Calculated properties

formula  symmetry  measured  functional  volume [Å³ per atom]
monoclinic Ni1 Pd1 Te4  P2/m  -  GGA-PBE  25
hexagonal BiScO3 (bismuth scandium oxide)  P63/mmc  BiScO3 (C2): volume 13.73 Å³/atom (diffraction)  MACE-MPA-0 (machine-learned potential)  15